According to DFT (LDA), trigonal Te has a volume of 31.0 Å³ per atom. Experiment gives Te (P3121) a volume of 33.99 Å³/atom (diffraction).

At the PET-OMAD-S (machine-learned potential) level, TiHfN₂ (P4/nmm) shows a volume of 10.5 Å³ per atom.

According to DFT (PBEsol), Co₄V₃TiSi₄ (Pm) has a volume of 11.9 Å³ per atom.

At the DFT (PBEsol) level, Ba2YNbO6 (Fm-3m) shows a volume of 14.9 Å³ per atom. Experiment gives Ba2YNbO6 (Fm-3m) a volume of 14.99 Å³/atom (diffraction).

At the DFT (PBE) level, NiPdSi₂ (Pmn2₁) shows a volume of 13.8 Å³ per atom.

At the DFT (PBE) level, InAlAsBi (Cm) shows a volume of 31.3 Å³ per atom.

At the AM05 level, NiCoV₆ (Pm3̄) shows a volume of 12.2 Å³ per atom.

According to MACE-MPA-0 (machine-learned potential), SnO₂ (R32) has a volume of 26.8 Å³ per atom. Experimentally, SnO2 (P42/mnm) has a volume of 11.91 Å³/atom (diffraction).

At the DFT (PBEsol) level, MnFePtNi9 (Amm2) shows a volume of 11.1 Å³ per atom.

According to DFT (PBEsol), VNbO5 (P2/m) has a volume of 15.5 Å³ per atom.

At the MACE-MPA-0 (machine-learned potential) level, β-quartz GeO₂ (P6₂22) shows a volume of 16.8 Å³ per atom. In the lab, GeO2 (P42/mnm) shows a volume of 9.21 Å³/atom (diffraction).

According to DFT (PBE), Na2In3SnPb2 (Pmmm) has a volume of 27.8 Å³ per atom.

According to DFT (PBEsol), Mg₅S₄Te (R3̄m) has a volume of 18.9 Å³ per atom.

At the DFT (PBEsol) level, Rb₃CsF₄ (Pm3̄m) shows a volume of 23.3 Å³ per atom.

According to DFT (PBE), In₃AlSb₃N (R3m) has a volume of 28.3 Å³ per atom.

At the SevenNet-l3i5 (machine-learned potential) level, CoIrSi₂ (Pmc2₁) shows a volume of 13.0 Å³ per atom.